According to PBEsol, strontianite (SrCO₃) has an atomic volume of 12.8 A^3/atom. When it is measured, the volume is 12.76 Å³/atom (diffraction).
At the r²SCAN level, monoclinic Au₃Ag₂Sn in C2/m, no. 12 (-1% biaxial strain in the (001) plane) shows an atomic volume of 18.3 A^3/atom.
At the r2SCAN+rVV10 level, hexagonal TiReS₄ in P6̄m2, no. 187 (at 6 GPa) shows an atomic volume of 16.9 A^3/atom.
According to PET-OMat-S (machine-learned potential), NiS in Fm-3m has an atomic volume of 13.2 A^3/atom. Measurements on NiS (R3m) find a volume of 13.96 Å³/atom (diffraction).
According to PBE, hexagonal SiO₂ in P6₂22, no. 180 has an atomic volume of 14.2 A^3/atom. Experimentally, it has a volume of 13.23 Å³/atom (diffraction).
At the LDA level, hexagonal KMo₃Se₃ in P6₃/m, no. 176 shows an atomic volume of 21.3 A^3/atom.
At the EAM (force field) level, Ti6AgAu in P4/mmm (P4/mmm order with 33% unlike pairs) shows an atomic volume of 18.0 A^3/atom.
At the r²SCAN level, rhombohedral ordered MgS₀.₆Te₀.₄ in R3m, no. 160 shows an atomic volume of 26.8 A^3/atom.
According to r²SCAN, orthorhombic Hg₃Cd₃STe₅ in Pmmm, no. 47 (at 1.5 GPa) has an atomic volume of 26.3 A^3/atom.
According to PBEsol, hexagonal ordered Ru₂Ge₀.₅Si₀.₅ in P6̄m2, no. 187 has an atomic volume of 13.4 A^3/atom.
According to rigid-ion Morse (force field), monoclinic SnGeSi₂O₈ in Pm, no. 6 (+1% biaxial strain in the (001) plane) has an atomic volume of 9.6 A^3/atom.
At the LDA level, tetragonal Pb₂TiO₄ in I4/mmm, no. 139 shows an atomic volume of 13.5 A^3/atom.